Calculated properties

KSbSe2 [#2] | HSE06 | calculated E_gap 1.89 eV
orthorhombic iodine [#64] | HSE06 | calculated E_gap 2.11 eV; vs lab value: band gap = 1.3 eV
HgTlCl3 [#62], geometry: r2SCAN-rVV10 | G₀W₀@PBE | calculated E_gap 4.03 eV; vs lab value: band gap = 2.74 eV (single crystal, 292 K, optical absorption edge)
CuBaTeF [#129] | HSEsol | calculated E_gap 1.85 eV; vs lab value: band gap = 2.3 eV (P4/nmm, 298 K, bulk)
Ca10Ge16B6O51 [#32] | rev-vdW-DF2 | calculated E_gap 2.96 eV
Cs2MgSn3Se8 [P212121] | HSE06, corrected for spin-orbit coupling (remark: it relaxed far from the starting structure) | calculated E_gap 2.46 eV; vs lab value: band gap = 1.92 eV (orthorhombic)
AgAsSe2 [R-3m], on the r2SCAN structure | DD-r²SCANH with spin-orbit coupling | calculated E_gap 0.22 eV; vs lab value: AgAsSe2 (rocksalt (B1), Fm-3m): band gap = 0.9 eV
LiNbO3-type lithium tantalate | HSE06 | calculated E_gap 5.44 eV; vs lab value: band gap = 4.6 eV
wurtzite zinc sulfide [#186], geometry optimized with r2SCAN | r²SCAN0 | calculated E_gap 4.46 eV; vs lab value: band gap = 3.91 eV (2H, 2 K, gap at Gamma)
B1 gadolinium arsenide | r²SCAN0 | calculated E_gap 0.24 eV
sodium trihydrogen selenite (NaH3Se2O6) [#14], geometry optimized with r2SCAN | G₀W₀@PBE | calculated E_gap 7.05 eV; vs lab value: optical gap = 4.95 eV (α, single crystal, 293 K, optical absorption edge)
LaPO4 [P21/c], on the r2SCAN structure | G₀W₀@PBE | calculated E_gap 8.75 eV; vs lab value: band gap = 8.7 eV
2H-molybdenum diselenide, geometry: r2SCAN-rVV10 | DD-r²SCANH with spin-orbit coupling | calculated E_gap 1.34 eV; vs lab value: band gap = 1.1 eV (2H, bulk, indirect)
tin selenohypodiphosphate (Sn2P2Se6) [#14], geometry: r2SCAN-rVV10 | DD-RSH-CAM with spin-orbit coupling | calculated E_gap 1.70 eV; vs lab value: band gap = 1.73 eV (single crystal)
BiTl2P2S7 [#15], geometry: r2SCAN-rVV10 | HSE06 with spin-orbit coupling | calculated E_gap 2.20 eV
KDP-type ammonium dihydrogen arsenate | HSE06+D3 | calculated E_gap 6.43 eV
Ba4Ge3S9Cl2 [#173] | PBE | calculated E_gap 2.51 eV; vs lab value: band gap = 2.91 eV (hexagonal)
CdBi2S4 [#12] | revPBE | calculated E_gap 1.63 eV
cadmium telluride (CdTe) | r2SCAN | calculated E_gap 1.16 eV; vs lab value: band gap = 1.4 eV (zincblende)
AgPdI3O9 [#2], geometry optimized with r2SCAN | G₀W₀@PBE | calculated E_gap 3.15 eV
half-Heusler hafnium nickel tin [#216] | PBE+D3 | calculated E_gap 0.41 eV; vs lab value: band gap = 0.22 eV (half-Heusler, approximate, undoped)
Ba3P3O10Cl [Pca21] | r2SCAN | calculated E_gap 6.02 eV
MgCs2Ge3Se8 [#19] | PBE0 | calculated E_gap 3.34 eV; vs lab value: band gap = 2.04 eV (orthorhombic)
V3BiPb3O12 [#9] | vdW-DF-cx | calculated E_gap 2.57 eV